| Formula | Space group | Functional | Result | expt. |
|---|---|---|---|---|
| tetragonal Ca1 Cu4 In8 | No. 139 | r2SCAN meta-GGA | calculated band gap 0.0 eV | - |
| pyrite-type RuTe<sub>2</sub> | - | HSE06 hybrid DFT | calculated least direct gap 1.01 eV; calculated band gap with spin-orbit coupling 0.72 eV; calculated least direct gap with spin-orbit coupling 0.97 eV | band gap 0.39 eV (single crystal, optical absorption) |
| cubic F6 Fr2 K1 Ru1 | No. 225 | HSE06 hybrid DFT | sizes of the largest moments within atomic spheres (Ru) 0.66 μB | - |
| monoclinic Si4 Ta1 W1 | No. 12 | r2SCAN meta-GGA | shear modulus 176 GPa; Young's modulus 413 GPa; Poisson ratio 0.17; density 9.47 g/cm³; hydrostatic bulk modulus 210 GPa; universal anisotropy index 0.57 | - |
| hexagonal Ag6 Ca2 La1 | No. 191 | r2SCAN meta-GGA | plasma frequency 4.09 eV; rms Fermi velocity 5.37 ×10⁵ m/s; resistivity times mean free path 17.2 ×10⁻¹⁶ Ω m²; lowest plasma frequency 3.91 eV; highest plasma frequency 4.18 eV; resistivity times mean free path along best axis 16.5 ×10⁻¹⁶ Ω m² | - |
| monoclinic Li2 S6 Sc2 Ti1 | No. 12 | r2SCAN meta-GGA | hole mass (along b) 0.33 m_e; hole mass (at 2° from a) 0.51 m_e; hole mass (at 2° from the normal to the ab plane) 4.5 m_e | - |
| rhombohedral Co(NH<sub>3</sub>)<sub>3</sub>(CN)<sub>3</sub> | No. 148 | r2SCAN+rVV10 | nearest neighbours (N–H) 1.02 Å; nearest neighbours (C–N) 1.16 Å; nearest neighbours (Co–C) 1.87 Å; nearest neighbours (Co–N) 1.96 Å | - |
| orthorhombic Ni3 Pd1 Si4 | No. 25 | r2SCAN meta-GGA | nearest neighbours (Ni–Si) 2.33 Å; nearest neighbours (Pd–Si) 2.36 Å | - |
| trigonal Br6 Li1 Rb2 Rh1 | No. 164 | r2SCAN+rVV10 | nearest neighbours (Rh–Br) 2.50 Å; nearest neighbours (Li–Br) 2.66 Å; nearest neighbours (Rb–Br) 3.61 Å | - |
| monoclinic Cu1 In1 S3 Sr1 | No. 11 | r2SCAN meta-GGA | elastic constant (C11) 77.2 GPa; elastic constant (C12) 34.0 GPa; elastic constant (C13) 45.2 GPa; elastic constant (C22) 117 GPa; elastic constant (C23) 35.9 GPa; elastic constant (C33) 109 GPa | - |
| monoclinic C3 Sc2 W4 Zn3 | No. 15 | r2SCAN meta-GGA | resistivity times mean free path along worst axis 39.0 ×10⁻¹⁶ Ω m² | - |
| orthorhombic Ta1 Te2 | No. 62 | r2SCAN+rVV10 | nearest neighbours (Ta–Te) 2.77 Å | - |
| Ba3CrTa2O9 | C2/m | r2SCAN+U shifted to the HSE06 gap | refractive index at long wavelengths 2.11; electronic permittivity 4.46; refractive index at 589 nm 2.17; birefringence at long wavelengths 0.030; birefringence at 589 nm 0.038; onset of direct absorption at 1 per μm 3.43 eV | - |
| orthorhombic F5 Rb1 Ti1 | No. 74 | r2SCAN meta-GGA | energy above hull 29 meV/atom; cohesive energy 4.97 eV/atom; density 3.11 g/cm³ | - |
| tetragonal Cs3 I7 In2 | No. 139 | r2SCAN+rVV10 | states at the Fermi level 0.15 per eV per atom | - |
| monoclinic ordered Ba<sub>0.2</sub>Sr<sub>0.8</sub>O | No. 12 | r2SCAN meta-GGA | elastic constant (C46) -4.2 GPa | - |